GaAlTeS [P3m1] was studied in rev-vdW-DF2, where its V/N equals 26 Å³ per atom. Li2Al2SeTe3 [C2] was studied in AM05, where its V/N equals 28 Å³ per atom. Nb6AlGa [Pm-3] was studied in PET-MAD-S 1.6 (machine-learned potential), where its V/N equals 17 Å³ per atom. Within PBEsol, BaGa2O4 [Fd-3m] is found to have a V/N of 13 Å³ per atom. Within PBEsol, Pt4Cu5 [I4/mmm] is found to have a V/N of 13 Å³ per atom. Within PET-OMat-S (machine-learned potential), Ga3AlNAs3 [Pmm2] is found to have a V/N of 20 Å³ per atom. MoSeTe [P63mc] was studied in CHGNet 0.3.0+D3(BJ) (machine-learned potential), where its V/N equals 22 Å³ per atom. In2Al5GaP6Sb2 [Cm] was studied in PBEsol, where its V/N equals 24 Å³ per atom. Within MACE-MPA-0 (machine-learned potential), ZrIn2 [I41/amd] is found to have a V/N of 23 Å³ per atom. Within MACE-MPA-0 (machine-learned potential), Rh2MnSe6 [P-1] is found to have a V/N of 20 Å³ per atom. SnGeSi14C4 [Pm] was studied in PBEsol, where its V/N equals 17 Å³ per atom. Measurements on Nb5Ga3 (I4/mcm) find a volume of 16.78 Å³/atom (diffraction). Nb5Ga3 [I4/mcm] was studied in r²SCAN, where its V/N equals 17 Å³ per atom. Hf4AgPd3Cu4 [I4mm] was studied in r²SCAN, where its V/N equals 16 Å³ per atom. AgNi4Sn [F-43m] was studied in r²SCAN, where its V/N equals 13 Å³ per atom. Ti2PtSi2 [P4/mbm] was studied in r²SCAN, where its V/N equals 15 Å³ per atom. Zr3C [R-3m] was studied in PET-MAD-S 1.6 (machine-learned potential), where its V/N equals 19 Å³ per atom. Within MEAM (force field), Mn5NiCo4 [P4/mmm] is found to have a V/N of 11 Å³ per atom. FrTlCl3 [Fm-3m] was studied in PET-MAD-S 1.6+D3(BJ) (machine-learned potential), where its V/N equals 33 Å³ per atom. Ag2WSe4 [I-42m] was studied in rVV10, where its V/N equals 27 Å³ per atom. Sc3Pd2Cu [P4/mmm] was studied in PBEsol, where its V/N equals 17 Å³ per atom. HfZrSe6 [P-1] was studied in r2SCAN+rVV10, where its V/N equals 24 Å³ per atom. Y4SiPTeSe [P2/m] was studied in PET-OMat-S (machine-learned potential), where its V/N equals 25 Å³ per atom. Within MACE-MPA-0 (machine-learned potential), MgHfZr3N5 [Cm] is found to have a V/N of 12 Å³ per atom. Mg4As2N [Fmmm] was studied in r²SCAN, where its V/N equals 17 Å³ per atom. Within PET-OMAD-S (machine-learned potential), MgZr3Pt2PdAl2 [Amm2] is found to have a V/N of 18 Å³ per atom. Within PBEsol, WPd12 [Im-3] is found to have a V/N of 15 Å³ per atom. Zr2Zn3Sn3 [Pmmm] was studied in r²SCAN, where its V/N equals 20 Å³ per atom. Within r²SCAN, CoCu3Au4In4 [P2/m] is found to have a V/N of 19 Å³ per atom. Within HSE06, Mg2ZrTiNi4Bi4 [I-4] is found to have a V/N of 19 Å³ per atom. As measured, ScVO4 (I41/amd) has a volume of 11.79 Å³/atom (296 K, diffraction). ScVO4 [Cmcm] was studied in HSE06, where its V/N equals 13 Å³ per atom. InGa2AlP2As2 [Fmm2] was studied in PBEsol, where its V/N equals 23 Å³ per atom. NaH3ZnO3 [P42bc] was studied in r²SCAN, where its V/N equals 9 Å³ per atom.